Computed values

trigonal F₆GeNaRb [P312] by DFT-PBEsol -> volume 17 Å³ per atom
orthorhombic B₂Ir₃ [Imma], -0.5% uniaxial strain along [001] by DFT-r2SCAN -> volume 12 Å³ per atom
PdSe2 [Pnnm] by rVV10 -> volume 22 Å³ per atom; vs observed: PdSe2 (Pbca): volume 21.20 Å³/atom (diffraction)
monoclinic CdGa₄Sb₄Se [Cm] by DFT-HSE06 -> volume 29 Å³ per atom
tetragonal carbon ditelluride (CTe₂) [P4₂/mnm], at 1.5 GPa by rVV10 -> volume 31 Å³ per atom
monoclinic MoNb₁₀ [C2/m] by DFT-PBEsol -> volume 17 Å³ per atom
trigonal Al₂CuNiRu [P3m1], at 3 GPa by DFT-PBEsol -> volume 14 Å³ per atom
tetragonal Pd₂Si₃Zr [I4/mmm] by SevenNet-l3i5 (machine-learned potential) -> volume 17 Å³ per atom
cubic Ni₅Ta [F4̄3m] by DFT-PBEsol -> volume 11 Å³ per atom
monoclinic CuO₅PZr [C2/c] by DFT-PBEsol -> volume 13 Å³ per atom
triclinic C₁₀H₄Cl₂N₂S [P1̄], at 6 GPa by PET-MAD-S 1.6+D3(BJ) (machine-learned potential) -> volume 10 Å³ per atom; vs observed: C10H4Cl2N2S (P-1) at ambient pressure: volume 13.25 Å³/atom (299 K, diffraction)
triclinic C₁₀H₁₆N₂O₂ [P1̄], at 1 GPa by HSE06+D3 -> volume 8 Å³ per atom; vs observed: C10H16N2O2 (P-1) at ambient pressure: volume 8.25 Å³/atom (150 K, diffraction)
orthorhombic La₂SbTe [Cmme] by DFT-PBEsol -> volume 33 Å³ per atom
tetragonal Co₅Fe₂Ni [I4/mmm], -3% uniaxial strain along [001] by DFT-PBEsol -> volume 11 Å³ per atom
tetragonal CdHfRh₄Zn₂ [P4/mmm] by DFT-r2SCAN -> volume 15 Å³ per atom
tetragonal Al₆Cu [I4/mmm], -0.75% biaxial strain in the (001) plane by EAM (force field) -> volume 15 Å³ per atom
monoclinic Fe₂GeMn₂Sc₄Si₃ [Pm] by DFT-PBEsol -> volume 15 Å³ per atom
monoclinic S₃Te₅Ti₄ [Cm] by r2SCAN+D3(BJ) -> volume 25 Å³ per atom
orthorhombic Co₅CuTi₆ [Cmmm], +2% biaxial strain in the (100) plane by MACE-MPA-0 (machine-learned potential) -> volume 14 Å³ per atom
monoclinic Cl₂HgO₂Pb₂ [C2/m] by rev-vdW-DF2 -> volume 22 Å³ per atom
monoclinic IrMnO₄ [P2/m], +2% biaxial strain in the (100) plane by rVV10 -> volume 12 Å³ per atom
cubic AlCl₆Cs₂Tl [Fm3̄m], -1.5% biaxial strain in the (111) plane by DFT-r2SCAN -> volume 31 Å³ per atom
trigonal zinc sulfide (ZnS) [P3m1] by Stillinger-Weber (force field) -> volume 20 Å³ per atom; vs observed: volume 19.78 Å³/atom (diffraction)
rhombohedral oxygen (O) [R3̄m], at 1.5 GPa by DFT (LDA) -> volume 13 Å³ per atom
monoclinic C₆Cl₄Ru₂Te₆ [C2/m], at 2 GPa by r2SCAN+rVV10 -> volume 27 Å³ per atom
InAl3BAs5 [Cm] by DFT-HSE06 -> volume 22 Å³ per atom
cubic SiW [P2₁3], +4.5% uniaxial strain along [111] by DFT-PBEsol -> volume 15 Å³ per atom
orthorhombic CoNi [Pnma] by EAM (force field) -> volume 11 Å³ per atom
monoclinic Al₂N₄SnZn [Pm], -1% biaxial strain in the (001) plane by DFT-PBEsol -> volume 12 Å³ per atom
tetragonal Cu₂Ni₅Ti [I4/mmm] by HSE12 -> volume 11 Å³ per atom
monoclinic barium dititanate (BaTi₂O₅) [C2/m], at 12 GPa by MACE-MPA-0 (machine-learned potential) -> volume 12 Å³ per atom; vs observed: BaTi2O5 (C2/m) at ambient pressure: volume 12.68 Å³/atom (diffraction)
Ta3AgAu [Cm] by DFT-PBEsol -> volume 17 Å³ per atom